According to DFT (r2SCAN), the (001) surface of Ca2LaGa4 (space group Immm) has an E_vac − EF of 2.73 eV.
At the anisotropic Eliashberg theory in r2SCAN level, Al4C5Ta2 (space group R-3m) shows a superconducting transition temperature from anisotropic Eliashberg theory with the r2SCAN functional of 8.2 K.
At the hybrid DFT (HSE06) level, AsO5P (space group P212121) shows a net magnetic moment μ of 0.00 Bohr magnetons per atom.
According to DFT (r2SCAN), the (10-10) facet of sudburyite (palladium antimonide) has a surface energy σ of 0.74 J m⁻².
According to DFT (r2SCAN), F6Mg2Mn (space group P42/mnm) (remark: the magnetic order is undecided) has a net magnetic moment μ of 0.56 Bohr magnetons per atom.
According to Boltzmann equation in the hybrid HSE06, with Al's mass set to 69.7, AlCuSSe (space group I212121) (temperature: 300, mass of: Al, mass: 69.7) has an average lattice thermal conductivity at 300 K from the Boltzmann transport equation (HSE06, mass of one element changed) of 5.91 W/(m·K), a largest eigenvalue of the κl tensor at 300 K (Peierls–Boltzmann equation, HSE06, mass of one species rescaled) of 6.17 W/(m·K), a smallest eigenvalue of κ_lat (HSE06, phonon BTE, T = 300 K, one element's mass altered) of 5.56 W/(m·K), a κph along the most conductive direction divided by κph along the least conductive at 300 K (Peierls–Boltzmann equation, HSE06, one element's mass artificially changed) of 1.11, an isotopically pure κ_lat at 300 K (orientational average, phonon BTE, HSE06, mass substitution on one element) of 5.94 W/(m·K) and a mean relative phonon linewidth at 300 K (BTE, HSE06, one element's mass changed) of 3.10 %.
At the r2SCAN+U level, Mn3O6W (space group R-3) shows a thermal-conductivity-weighted median phonon mean free path Λ50 at 300 K (Boltzmann transport, r2SCAN with Hubbard U) of 15.9 nm and a relative weight of four-phonon processes in the scattering of heat-conducting phonons at 300 K (r2SCAN+U Boltzmann transport) of 10.0 %.
At the r2SCAN+rVV10 level, AsBiHg (space group P3m1) shows an intermediate principal plasma energy normalized to the largest of 0.85, a flat-surface absorptance averaged over the solar spectrum of 34 %, a visible light transmission (VLT) at 10 nm film thickness of 10 %, a plasmonic quality factor −ε1/ε2 at 633 nm of 0.21, a reflectance (633 nm) of 72 % and a difference in %R between polarizations (λ = 633 nm) of 5 points.
According to Meep, on r2SCAN, BNd2Pd4Rh2 (space group P4/mmm) has a polarization extinction ratio (PER) of the wire grid at 365 nm of 31.7 dB and an optical transmission through the wire-grid polarizer (WGP) at 365 nm of 66 %.
At the Boltzmann equation in r2SCAN+U level, NiO4V (space group C2/c) (temperature: 300) (remark: without scattering by spins) shows an isotropically averaged lattice contribution to the thermal conductivity at 300 K (DFT+U, r2SCAN functional) of 10.77 W/(m·K), a lowest directional κL at 300 K (r2SCAN+U, phonon BTE) of 7.76 W/(m·K) and a r2SCAN+U Boltzmann-transport phonon thermal conductivity anisotropy factor (highest/lowest direction) at T = 300 K of 1.85.
According to hybrid DFT (HSE06), matlockite-type barium fluorobromide has a volume of 25.7 Å^3/atom. Measurements on it find a volume of 25.20 Å³/atom (diffraction).
According to HSE06+D3, CdZnSn2As4 (space group I-4) has an E_form of -0.17 eV atom⁻¹.